Formula & Space group & System & Method & Volume [Å³/atom] & experimental value \\
\hline
strontium oxide (SrO$_2$) & Immm & - & DFT-r2SCAN & 15.2 & SrO2 (I4/mmm): volume 13.76 Å³/atom (diffraction) \\
K$_3$Fe$_6$Co$_{18}$GeP$_{14}$ & Cmm2 & - & DFT-r2SCAN & 13.8 & - \\
zinc indium oxide (Zn$_3$In$_2$O$_6$) & R3m & - & DFT-r2SCAN & 12.7 & - \\
Ba$_2$(PO$_4$)Br & Pbcm & - & r2SCAN+rVV10 & 18.9 & - \\
La3MgO & Pm-3m & - & r2SCAN+rVV10 & 26.6 & - \\
strontium nickel oxide (SrNiO$_2$) & Cmcm & spin polarization neglected & DFT-r2SCAN & 13.8 & SrNiO2 (Cmcm): volume 14.34 Å³/atom (diffraction) \\
Gd$_3$Lu$_4$ScH$_8$O$_8$ & P$\bar{4}$m2 & - & DFT-r2SCAN & 11.7 & - \\
Ag6Re2O8TeS & P21 & - & DFT-r2SCAN & 19.2 & - \\
barium yttrium scandium sulfide (BaY$_2$Sc$_{29}$S$_{32}$) & P4/mmm & - & DFT-r2SCAN & 18.4 & - \\
RbAu & Pm-3m & - & r2SCAN+rVV10 & 32.7 & volume 34.41 Å³/atom (293 K, diffraction) \\
RbZnGaSb$_2$O$_8$ & P4$_2$/m & - & DFT-r2SCAN & 12.6 & - \\
rubidium tungsten oxide (RbWO$_3$) & P6$_3$/mmc & - & r2SCAN+rVV10 & 13.9 & - \\
rubidium sodium indium fluoride (Rb$_2$NaInF$_6$) & Fm$\bar{3}$m & - & DFT-r2SCAN & 16.2 & - \\
L10 FePd & - & - & DFT-r2SCAN & 13.7 & - \\
MnTe2 & Pnnm & - & DFT-r2SCAN & 28.6 & MnTe2 (Pa-3): volume 27.89 Å³/atom (diffraction) \\
magnesium nickel oxide (Mg$_2$NiO$_3$) & P4/mmm & - & DFT-HSE06 & 9.2 & - \\